silver manganese oxide AgMnO<sub>2</sub> in C2/m, No. 12, +2% (100) biaxial strain, out-of-plane dimension fixed
functional: HSE06
remark: not the ground state
computed band gap: 1.82 eV
expt.: unstrained AgMnO2 (C2/m): band gap 1.43 eV (powder, indirect optical transition)

hafnium tantalum niobium carbide HfTa<sub>2</sub>NbC<sub>4</sub> in P4/mmm, No. 123
functional: HSE06
computed band gap: 0.00 eV

Fe<sub>5</sub>Al<sub>3</sub> intermetallic in Im-3m, No. 229
functional: HSE06
computed band gap: 0.00 eV

silver nickel phosphide AgNiP in F-43m, No. 216, keeping the CuNiP lattice
functional: LDA
computed band gap: 0.00 eV

lanthanum iron iridium silicide LaFeIrSi<sub>2</sub> in I-4m2, No. 119
functional: HSE06
computed band gap: 0.00 eV

CuIn2AsSe2 in I-4m2, -1.5% biaxial strain in the (001) plane
functional: HSE06
computed band gap: 0.57 eV

RbNaAu2SeS in Amm2
functional: r2SCAN
computed band gap: 1.95 eV

scandium gallium nitride ScGaN<sub>2</sub> in Cm, No. 8, +2% axial strain in the [010] direction
functional: LDA
computed band gap: 1.72 eV

Ba<sub>3</sub>B<sub>2</sub>Ti<sub>3</sub>O<sub>12</sub> in P-62m, No. 189
functional: WC
computed band gap: 2.24 eV

AgMn2GaSe4 in I-42m, on the lattice of AgCd2GaSe4
functional: AM05
computed band gap: 0.28 eV

Mg<sub>2</sub>Be<sub>2</sub>SSe<sub>3</sub> in P3m1, No. 156
functional: GW (G₀W₀@HSE06)
computed band gap: 4.84 eV

BaZnAsF in P4/nmm, No. 129
functional: DD-RSH-CAM
computed band gap: 1.48 eV

SnPb<sub>3</sub>Cl<sub>4</sub>I<sub>4</sub> in P1, No. 1
functional: HSE06
computed band gap: 3.09 eV

tantalum niobium silicide Ta<sub>2</sub>NbSi in Ama2, No. 40, biaxially strained by -1% in the (010) plane
functional: r²SCAN+rVV10
computed band gap: 0.00 eV

calcium tantalum oxide CaTa<sub>2</sub>O<sub>6</sub> in Imm2, No. 44
functional: PBEsol
computed band gap: 2.58 eV
expt.: CaTa2O6 (phase not stated): band gap 4.0 eV

KCP in Cc
functional: HSE06
computed band gap: 4.04 eV